Computed values

| formula | space group | case | lab value | theory | remark | result |
|---|---|---|---|---|---|---|
| LuNi4Ga2Al | R-3m | - | - | HISS | - | theoretical band gap E_g 0.00 eV |
| Y2ScInP4 | I-4m2 | - | - | HSE06 hybrid DFT | - | theoretical band gap E_g 0.00 eV |
| Pb2Mo2NO5 | P4/mmm | - | - | r2SCAN meta-GGA | - | density of electronic states g(E) within roughly 0.2 eV on either side of the Fermi level 0.264 states/eV per atom |
| ordered AlSb0.6As0.4 | C2 | - | - | GGA-PBEsol | - | formation enthalpy -0.23 eV/atom |
| CsVN2 | Fd-3m | - | - | PET-MAD-S 1.6 (machine-learned potential) | - | formation enthalpy -0.99 eV/atom |
| ordered Al0.125In0.375Ga0.5As0.75Sb0.25 | Pm | - | - | DFT-LDA | doubtful: it includes the strain energy of another functional's geometry | formation enthalpy -0.24 eV/atom |
| AuSO4 | I-4 | - | AuSO4 (Pbca): volume 14.71 Å³/atom (diffraction) | r2SCAN meta-GGA | - | V/N 13.3 Å³/atom |
| Cd2LuSbO6 | C2/m | on the lattice of Ca2LuSbO6 | - | r2SCAN meta-GGA | - | lowest photon energy hν with α ≥ 10 μm⁻¹ 3.745 eV; spectral reflectance at 589 nm 14.34 %; real part of the complex refractive index at 589 nm 2.219; imaginary refractive index (589 nm) 0.017; real part of the complex refractive index at 193 nm 2.209; imaginary refractive index (193 nm) 0.516 |
| In2S | C2/m | - | - | GGA-PBEsol | - | density of electronic states g(E) within roughly 0.2 eV on either side of the Fermi level 0.220 states/eV per atom |
| HfRhCoGa | F-43m | +3.6% shear strain between [110] and [001] | - | GGA-PBEsol | - | magnetization M 0.22 Bohr magnetons per atom |
| Ba3Te2O9 | R-3m | - | - | GW (G₀W₀@r2SCAN) | - | theoretical band gap E_g 1.85 eV |
| CeY3Rh4P4 | C2 | +1% biaxial strain in the (001) plane | - | r2SCAN meta-GGA | - | V/N 18.8 Å³/atom |
| CrRhTe | Cmcm | at 4 GPa | - | r2SCAN+D3(BJ) | - | density of electronic states g(E) within roughly 0.2 eV on either side of the Fermi level 0.411 states/eV per atom; G_VRH 60.89 GPa; VRH Young's modulus 148.8 GPa; Voigt-Reuss-Hill Poisson ratio ν_VRH 0.222 |
| A15 Nb3Sn | - | -2% biaxial strain in the (110) plane | unstrained Nb3Sn (A15, Pm-3n): band gap 0 eV (a metal, no gap) | HSE06 hybrid DFT | - | theoretical band gap E_g 0.00 eV |
| Ti2Cr | I4/mmm | +1.5% biaxial strain in the (001) plane | - | r2SCAN meta-GGA | - | V/N 15.3 Å³/atom |
| V2RuIrRh8 | C2/m | +1.2% shear strain between [100] and [010] | - | r2SCAN+SOC | - | density of electronic states g(E) within roughly 0.4 eV on either side of the Fermi level 0.886 states/eV per atom |
| CuVO3 | Im-3 | - | - | r2SCAN-L | - | density of electronic states g(E) within roughly 0.4 eV on either side of the Fermi level 0.550 states/eV per atom |
| BaCdBiF | P4/nmm | - | - | SevenNet-l3i5 (machine-learned potential) | - | C44 8.80 GPa; Voigt-Reuss-Hill Poisson ratio ν_VRH 0.400; polycrystalline longitudinal elastic wave velocity v_l 2.998 km/s; S-wave velocity of the polycrystalline material 1.224 km/s; elastic-constant Debye temperature T_D 136.2 K |
| C10H2Cl2O2S2 | P2_1/c | at 2 GPa | - | MVS | - | theoretical direct band gap 0.736 eV |
| alpha-Hg | - | - | band gap 0 eV (solid, a metal, no gap) | HSE03 | - | theoretical band gap E_g 0.00 eV |
| BaSrCrNbO6 | F-43m | spins alternating (001) planes | - | GGA-PBEsol | - | largest local magnetic moment (spin contribution) 2.527 Bohr magnetons; energy relative to the FM-initialized state -85.99 meV per Cr atom |
| CaF2 | Fm-3m | +1.5% biaxial strain in the (110) plane | unstrained CaF2 (Fm-3m): smallest direct gap 12.1 eV (far-UV reflectance) | GLLB-SC | - | theoretical direct band gap 12.98 eV |
| ordered Cu2Zn0.5Cd0.5AlTe4 | Amm2 | +1% biaxial strain in the (001) plane | - | GGA-PBEsol | - | V/N 27.3 Å³/atom |
| NiPd3InSn | P3m1 | - | - | MACE-MPA-0 (machine-learned potential) | - | V/N 16.5 Å³/atom |